{"formula": "Pb2HfZrO6", "sg": "P4/mmm", "xc": "PBEsol", "energy of formation [eV per atom]": -2.59}
{"formula": "Al₃PAsSb", "sg": "Cm, No. 8", "xc": "PET-OMat-S (machine-learned potential)", "remark": "without LO-TO splitting", "top optical phonon [cm⁻¹]": 404}
{"formula": "LiInSe2", "sg": "P3m1", "xc": "r2SCAN", "volume [Å³ per atom]": 26.4}
{"formula": "HfSiO₄", "sg": "I4̄m2, No. 119", "xc": "r2SCAN", "volume [Å³ per atom]": 11.2, "experiment": "HfSiO4 (I41/amd): volume = 10.73 Å³/atom (diffraction)"}
{"formula": "InGaAlN₃", "sg": "P3m1, No. 156", "xc": "PET-MAD-S 1.6 (machine-learned potential)", "lowest optical phonon at the zone centre (negative if imaginary) [cm⁻¹]": 59.32}
{"formula": "Ba2SrTi3O9", "sg": "Cmmm", "xc": "LAK", "remark": "doubtful: it includes the strain energy of another functional's geometry", "energy of formation [eV per atom]": -3.47}
{"formula": "WMo3S4Se4", "sg": "P3m1", "case": "-3% uniaxial strain along [11-20]", "xc": "PBE+D3(BJ)", "energy relative to the unstrained cell [meV/atom]": 11.52, "uniaxial stress, positive in tension [GPa]": -6.808}
{"formula": "Ti2V3Ga3", "sg": "P63/mcm", "xc": "PBE", "net moment [μB per atom]": 0.11}
{"formula": "CsPd₂F₅", "sg": "Imma, No. 74", "case": "+1.5% biaxial strain in the (001) plane", "xc": "PBE", "density of states within about 0.4 eV of the Fermi level [states/eV per atom]": 0.552, "energy relative to the unstrained cell [meV/atom]": 1.347, "mean in-plane stress, positive in tension [GPa]": 0.803}
{"formula": "Hf₃Ru₃As₂P", "sg": "P6̄, No. 174", "xc": "PBEsol", "volume [Å³ per atom]": 15.5}
{"formula": "ordered Cs₀.₅Rb₀.₅Cl", "sg": "P3̄m1, No. 164", "case": "+3% biaxial strain in the (0001) plane, other dimensions held", "xc": "LDA", "energy relative to the unstrained cell [meV/atom]": 7.549, "mean in-plane stress, positive in tension [GPa]": 1.081}
{"formula": "Al₃BSb₂As₂", "sg": "Pmm2, No. 25", "xc": "WC", "theoretical band gap [eV]": 0.00}